Simulation summary

orthorhombic CaAl<sub>2</sub>Si<sub>2</sub>O<sub>7</sub>(OH)<sub>2</sub>·H<sub>2</sub>O (Cmcm)
functional: DFT-HSE06
calculated band gap E<sub>g</sub>: 7.2 eV

KSb (P21/c), on the r2SCAN+rVV10 structure
functional: evGW0
calculated band gap E<sub>g</sub>: 1.7 eV
expt.: band gap = 0.9 eV

orthorhombic Cs2 Hg1 Se2 (Pbam), geometry from r2SCAN plus rVV10 nonlocal correlation
functional: evGW0
calculated band gap E<sub>g</sub>: 4.0 eV
expt.: optical gap = 3.0 eV (at an unstated temperature, by diffuse reflectance, on a powder)

hexagonal B1 In2 O12 P3 (P6<sub>3</sub>/m)
functional: HSEsol
calculated band gap E<sub>g</sub>: 6.2 eV

spinel CdIn2O4 (Fd-3m), on the r2SCAN structure
functional: HSE06 with spin-orbit coupling
calculated band gap E<sub>g</sub>: 2.5 eV

orthorhombic strontium thiogallate (SrGa<sub>2</sub>S<sub>4</sub>) (Fddd)
functional: DFT-PBE
calculated band gap E<sub>g</sub>: 2.9 eV
expt.: band gap = 4.4 eV (orthorhombic)

monoclinic antimony telluroiodide (SbTeI) (C2/m), geometry from r2SCAN plus rVV10 nonlocal correlation
functional: B3LYP
remark: it relaxed far from the starting structure
calculated band gap E<sub>g</sub>: 1.6 eV
expt.: SbTeI (phase not stated): optical gap = 1.25 eV (along c, light polarised E parallel to c)

CePO4 (P21/c)
functional: vdW-DF3-opt2
calculated band gap E<sub>g</sub>: 0.1 eV